Computed values

[DFT-PBEsol] tetragonal TaTiCN (P4/mmm, tetragonal): density of states within about 0.4 eV of the Fermi energy = 0.361 states/eV per atom
[revPBE] orthorhombic AlSc2N3 (Immm, orthorhombic), (001) face, 13.9-Å-thick slab: computed min. direct gap = 0.722 eV
[DFT (r2SCAN)] tetragonal ordered Hf0.75Zr0.25O2 (I-42m, tetragonal), neutral Vac_{Hf} center (site 2 of 2), 48-atom supercell: mean outward displacement of first-shell atoms from the defect site = 0.038 Å, displacement d_max of the most displaced host atom = 0.215 Å
[optB86b-vdW] trigonal MoSTe (P-3m1, trigonal), nanosheet, 2-layer: ionization energy = 6.05 eV
[PET-OMAD-S+D3(BJ) (machine-learned potential)] trigonal CaCd2P2 (P-3m1, trigonal): E_f = -0.60 eV/atom
[DFT (LDA)] hexagonal magnesium stannide (P-62m, hexagonal), (10-10) face, 19.4-Å-thick slab: mean NN distance = 3.047 Å, separation of the film's two opposite outermost atomic planes = 17.71 Å, minimum atomic pair distance r_min = 2.955 Å
[PET-OMat-S (machine-learned potential)] GaTe, neutral Te vacancy in a sheet, 36-atom cell, Te-rich: defect formation enthalpy ΔH_f = 2.43 eV
[HSE06@PBE] M'-type yttrium tantalate, (010) face, 16.3-Å-thick slab: computed energy band gap = 6.03 eV [lab value: YTaO4 (P2/c): optical gap 5.1 eV (at an unstated temperature, from absorption and luminescence, on a powder)]
[DFT-PBEsol] orthorhombic TiNbB2 (Amm2, orthorhombic): density of states within about 0.2 eV of the Fermi energy = 0.404 states/eV per atom, ⟨v_F⟩ = 4.367 10⁵ m/s
[RPBE] Hf3SnSe2S6, neutral Se_{S} center (next to 2 Hf and 1 Sn) in a sheet, 36-atom supercell, referenced to the pure elements (remark: doubtful: it includes the strain energy of another functional's geometry): defect formation enthalpy ΔH_f = 0.27 eV
[DFT (LDA)] InGaAl2O6 (R3), neutral In vacancy, 40-atom cell, from the pure elements (remark: doubtful: it includes the strain energy of another functional's geometry): defect formation enthalpy ΔH_f = 8.79 eV
[DFT (LDA)] chalcopyrite zinc silicon phosphide, (110) face, 9.5-Å-thick slab (remark: doubtful: it includes the strain energy of another functional's geometry): specific surface energy = 1.09 J m⁻²
[PBE+D3(BJ)] monoclinic ordered Sb2S1.5Te1.5 (Cm, monoclinic), nanosheet, 2-layer (remark: doubtful): ionization energy = 5.62 eV
[DFT-PBE] cubic CoNi3Si8 (Pm-3m, cubic), Bi_{Si} center, 1 in every 16 substituted: ΔE_sub = 3.10 eV
[PBE+D3(BJ)] hexagonal MoSSe (P63mc, hexagonal), neutral S_{i} center, 24-atom supercell: displacement d_max of the most displaced host atom = 0.990 Å
[DFT (r2SCAN)] rock salt cadmium sulfide, (110) face, 13.3-Å-thick slab: ionization energy = 5.07 eV [lab value: CdS (phase not stated): ionisation energy 6.7 eV (single crystal, (110) face, 1x1 surface)]
[DFT-PBE] trigonal Sc2GaN3 (P-3m1, trigonal): cell parameter a = 3.161 Å, lattice parameter c = 7.588 Å, crystal density = 5.100 g/cm³, mean NN distance = 2.210 Å, minimum atomic pair distance r_min = 2.183 Å
[DFT (LDA)] ordered AlSe0.5S0.5, neutral Vac_{Al} center (next to 1 Al and 3 Se) in a sheet, 36-atom supercell, referenced to the pure elements (remark: doubtful: it includes the strain energy of another functional's geometry): defect formation enthalpy ΔH_f = 2.59 eV
[PBE+D3(BJ)] orthorhombic SnMoS4 (Pmmn, orthorhombic), nanosheet, 2-layer: vacuum work function = 5.89 eV
[DFT-PBEsol] triclinic Ca6Cu3Al19Sn2 (P1, triclinic), close dopant pair: density of states within about 0.4 eV of the Fermi energy = 0.294 states/eV per atom, pair interaction energy (negative = attractive) = 0.430 eV
[r2SCAN+rVV10] rhombohedral boron oxide (R-3c, rhombohedral), nanosheet, 2-layer: cleavage energy E_cl = 0.34 J m⁻²
[MACE-MPA-0 (machine-learned potential)] tetragonal Sr2SnBiP2 (P4mm, tetragonal): G_H = 10.19 GPa, E_Hill = 27.92 GPa, elastic constant C11 = 68.68 GPa, elastic constant C12 = 37.34 GPa, elastic constant C13 = 18.51 GPa, elastic constant C33 = 47.27 GPa
[DFT-PBEsol] α-LiFeO2-type lithium indium oxide, (100) face, 8.7-Å-thick slab: electron affinity χ = 3.65 eV
[WC] α-cristobalite-like carbon dioxide, (001) face, 12.7-Å-thick slab: specific surface energy = -0.15 J m⁻²
[DFT (r2SCAN)] monoclinic Ag2CuSn (P21/m, monoclinic), (010) face, 6.9-Å-thick slab: computed energy band gap = 0.00 eV
[DFT-PBE] monoclinic MgSn2O3 (P21/m, monoclinic), (010) face, 6.0-Å-thick slab: specific surface energy = 0.47 J m⁻²
[DFT-PBE] rhombohedral PbCdTe2 (R-3m, rhombohedral): cell parameter a = 4.492 Å, lattice parameter c = 21.93 Å, crystal density = 7.472 g/cm³, mean NN distance = 3.130 Å, minimum atomic pair distance r_min = 3.085 Å
[HSE06@PBE] skippenite (Bi2Se2Te), nanosheet, 2-layer: ionization energy = 5.74 eV
[PBE+D3(BJ)] rhombohedral WSSe (R3m, rhombohedral): cell parameter a = 3.220 Å, lattice parameter c = 18.62 Å, crystal density = 8.784 g/cm³, mean NN distance = 2.453 Å, mean interlayer d-spacing = 6.207 Å
[PBE+D3(BJ)] gallium antimonide, (110) face, 13.0-Å-thick slab: electron affinity χ = 4.03 eV [lab value: electron affinity 4.06 eV (single crystal, (110) face, photoelectric threshold minus gap)]
[PET-OMat-S (machine-learned potential)] trigonal TiMoS2Se2 (P3m1, trigonal), neutral Se_{Mo} center, 24-atom supercell, referenced to the pure elements (remark: doubtful: it includes the strain energy of another functional's geometry): defect formation enthalpy ΔH_f = 4.71 eV
[DFT-PBE] WZ indium phosphide: atomic volume = 26.7 A^3/atom [lab value: InP (F-43m): volume 25.03 Å³/atom (diffraction)]